Crystal & Space group & Case & Functional & Remark & Result & experiment \\
\hline
Y₆WS₁₂ & R3̄, rhombohedral & -1.6% biaxial strain parallel to (0001) & HSE06 & - & volume 22.8 Å³/atom & - \\
HfZrNb6N8 & Fmmm & - & SevenNet-0 (machine-learned potential) & - & energy of formation -1.15 eV/atom & - \\
Sc₂Zr₆SO & Fm3̄m, cubic & - & PBEsol & - & volume 20.3 Å³/atom & - \\
Nb2Fe2In & P4/mbm & - & MACE-MPA-0 (machine-learned potential) & - & bulk modulus 142 GPa & - \\
WNiRu₃ & Cm, monoclinic & - & PBEsol & - & energy of formation 0.03 eV/atom & - \\
AlGeTaO6 & P42nm & - & PET-OMat-S+D3(BJ) (machine-learned potential) & - & volume 10.1 Å³/atom & - \\
wurtzite-kesterite Ag₂ZnSiS₄ & - & uniaxially strained by -1.5% along [010] & HSE06 & - & calculated smallest direct gap 3.073 eV; hole mass (harmonic mean over directions) 0.865 m_e; energy relative to the unstrained cell 0.886 meV/atom; uniaxial stress, positive in tension -0.832 GPa & unstrained Ag2ZnSiS4 (Pc): optical gap 3.28 eV \\
Mg₃WPt₁₂ & P4/mmm, tetragonal & - & HSE06 & doubtful: it includes the strain energy of another functional's geometry & energy of formation -0.62 eV/atom & - \\
LiAuZn₂Ge & I4mm, tetragonal & - & HSE06 & - & lowest optical phonon at the zone centre (negative if imaginary) 74.96 cm⁻¹ & - \\
Y₆PdIn₂ & P6̄2m, hexagonal & shear strain of +2.4% between the [11̄00] and [112̄0] directions & r2SCAN & - & mean distance to the nearest neighbour 3.108 Å; shortest distance from Pd to its first shell of neighbours 2.879 Å; longest distance from Pd to its first shell of neighbours 2.902 Å & - \\
ScSi₂ & Cmcm, orthorhombic & - & GAM & doubtful: it relaxed to a cell whose proportions differ from the given one's by over 8% & calculated band gap 0.00 eV & - \\
CuInSnTeSe₃ & P1, triclinic & uniaxially strained by -1.2% along [010] & r2SCAN & - & volume 28.3 Å³/atom & - \\
Sr3V2O8 & R-3m & -1.5% biaxial strain in the (0001) plane & B1WC & - & calculated smallest direct gap 5.397 eV & unstrained Sr3V2O8 (rhombohedral, R-3m): optical gap 3.85 eV (fundamental absorption boundary, optical absorption) \\
Pb2SnZnS4 & Pm & - & LDA & doubtful: it includes the strain energy of another functional's geometry & energy of formation -0.50 eV/atom & - \\
ScInTe₂ & P3̄m1, trigonal & - & r2SCAN & - & density of states within about 0.2 eV of the Fermi level 0.118 states/eV per atom; shear modulus (Hill average) 19.01 GPa; Young's modulus (Hill average) 47.99 GPa; elastic constant C11 58.47 GPa; elastic constant C12 20.11 GPa; elastic constant C13 21.16 GPa & - \\
Mn₃Pt & P4̄m2, tetragonal & uniaxially strained by +1.6% along [100] & mBEEF & - & density of states within about 0.4 eV of the Fermi level 0.606 states/eV per atom; largest spin moment on one atom 3.603 μB & unstrained Mn3Pt (Pm-3m): ordered moment 3 μB (for Mn, 77 K, neutron powder diffraction) \\